DFT results

| compound | space group | case | experiment | method | remark | result |
|---|---|---|---|---|---|---|
| SnInCu2 (001) | Pmmn | d_slab = 14.3 Å | - | r²SCAN | - | N(E) within ~0.2 eV of EF 0.360 states/eV per atom |
| YZrCo2 | P4/mmm | - | - | GGA-PBEsol | - | transverse sound velocity vt of the polycrystalline aggregate 2.439 km/s; θD^el 318.2 K |
| ZnNi4U | F-43m | Cu incorporated on the Zn sublattice, substitution level 1/4 | - | PBEsol+SOC | - | N(E) within ~0.4 eV of EF 1.223 states/eV per atom |
| Al3Pt4Sr2Si | C222 | Pb incorporated on the Al sublattice (4-fold site), substitution level 1/9 | - | GGA-PBEsol | - | N(E) within ~0.4 eV of EF 0.464 states/eV per atom |
| CoVGe | Pnma | - | - | SOGGA | - | N(E) within ~0.4 eV of EF 0.909 states/eV per atom |
| CdCu2GeTe4 | I-42m | Bi incorporated on the Cd sublattice, substitution level 1/4 | - | r²SCAN | - | a-axis length 6.244 Å; cell length c 12.05 Å; ⟨d⟩ from the doped site to its 4 NNs 3.032 Å; per-atom volume change ΔV/V0 2.415 % |
| Y2Se3 (001) | Fddd | d_slab = 18.1 Å | - | HISS | - | CBM depth below vacuum 3.34 eV |
| Ga2TeS | - | neutral S vacancy in a sheet, periodic cell with 32 atoms | - | HISS | doubtful | E_vac − E_VBM 5.83 eV |
| SnGe4C | Cm | - | - | GGA-PBEsol | - | transverse sound velocity vt of the polycrystalline aggregate 2.925 km/s; θD^el 354.6 K |
| SrBaO2 (11-20) | P-6m2 | d_slab = 5.5 Å | - | r²SCAN | - | E_vac − E_VBM 2.28 eV |
| Hf2FeIn | P4/mmm | - | - | mBEEF | doubtful: it includes the strain energy of another functional's geometry | ΔHf -0.24 eV atom⁻¹ |
| α-V2Cu3O8 | - | Re incorporated on the vanadium sublattice, substitution level 1/4 | undoped V2Cu3O8 (P-1): band gap 2.18 eV (powder, diffuse reflectance) | r²SCAN+rVV10 | - | calculated width of the largest electronic gap close to EF 0.403 eV; calculated gap between the highest occupied and lowest unoccupied levels 0.000 eV |
| V2Sc2GeSi | P4mm | Hf incorporated on the Sc sublattice (5-fold site), doped with 25% hafnium | - | LDA | - | N(E) within ~0.4 eV of EF 0.845 states/eV per atom; net magnetic moment of the simulation cell (spin only) 0.000 μB; maximum atom-resolved spin moment 0.000 μB |
| ScV2AlO6 | R3 | neutral Al vacancy, 40-atom cell, from the pure elements | - | r²SCAN | - | defect formation enthalpy ΔHf 4.24 eV |
| TiHf6N7 | I4/mmm | C incorporated on the N sublattice (site 3 of 4), doped with 14.3% carbon | - | r²SCAN | - | a-axis length 3.190 Å; cell length c 31.58 Å; ⟨d⟩ from the doped site to its 6 NNs 2.265 Å; per-atom volume change ΔV/V0 1.082 % |
| Y6IrO12 | R-3 | - | - | optB88-vdW | - | calculated width of the largest electronic gap close to EF 2.698 eV; calculated gap between the highest occupied and lowest unoccupied levels 0.443 eV |
| W3NbSe5Te3 | P3m1 | neutral W interstitial, periodic cell with 36 atoms | - | vdW-DF | - | N(E) within ~0.4 eV of EF 0.185 states/eV per atom |
| Bi5PtSr8 | I-4 | neutral Bi vacancy (site 2 of 2), periodic cell with 28 atoms | - | HSE | - | N(E) within ~0.4 eV of EF 0.145 states/eV per atom |
| Ag4TeSe5 | I4/m | - | - | WC | - | N(E) within ~0.4 eV of EF 0.462 states/eV per atom |
| BaAg2SiSe2Te2 | Fmm2 | - | - | SCAN | - | direction-averaged hole mass mh (harmonic mean) 0.409 m0 |
| Ag3Zr2 (110) | I4/mmm | d_slab = 7.1 Å | - | v2-sregTM | - | N(E) within ~0.2 eV of EF 0.966 states/eV per atom |
| Cu2GeSTe2 (100) | Imm2 | d_slab = 8.3 Å | - | PET-MAD-S 1.6 (machine-learned potential) | - | surface energy σ 0.34 J m⁻² |
| AuCaSr2 (010) | Pnma | d_slab = 5.2 Å | - | GGA-PBEsol | - | work function Φ 2.44 eV |
| Zn2CdHgTe4 | I-42m | - | - | HSE | - | volume per atom 32.0 Å3/atom |
| Cu2HfSc3 (110) | P4mm | d_slab = 4.5 Å | - | GGA-PBEsol | - | mean nearest-neighbor separation 2.555 Å; z_max − z_min of the slab's atomic positions 2.158 Å; shortest interatomic distance 2.541 Å |
| Nb3Ta4 (0001) | R-3m | d_slab = 13.2 Å | - | GGA-PBEsol | - | N(E) within ~0.2 eV of EF 1.209 states/eV per atom |
| WMo8 | I4/mmm | - | - | GGA-PBEsol | - | N(E) within ~0.2 eV of EF 0.607 states/eV per atom; Voigt–Reuss–Hill shear modulus 130.9 GPa; VRH Young's modulus 340.7 GPa; elastic tensor component C11 504.9 GPa; elastic tensor component C12 172.1 GPa; elastic tensor component C13 178.0 GPa |
| InZn2Mg5 | Fmmm | - | - | r²SCAN | - | cell length c 13.04 Å |
| CdBr2 | R-3m | 2D form, 2L | - | r²SCAN+D3(BJ) | doubtful | direction-averaged hole mass mh (harmonic mean) 0.946 m0 |
| NiGe4 (101) | P4/nbm | d_slab = 7.6 Å | - | N12 | doubtful: it includes the strain energy of another functional's geometry | surface energy σ 0.71 J m⁻² |
| ZrTiO4 | Pmn21 | - | ZrTiO4 (orthorhombic alpha-PbO2 type, disordered, Pbcn): formation enthalpy -2015 kJ/mol (powder, 298 K, oxide-melt solution calorimetry with tabulated oxide enthalpies) | r²SCAN | - | ΔHf -3.44 eV atom⁻¹ |
| CoCl3 | P-31m | 2D form, 1L nanosheet | - | r²SCAN | - | CBM depth below vacuum 5.34 eV |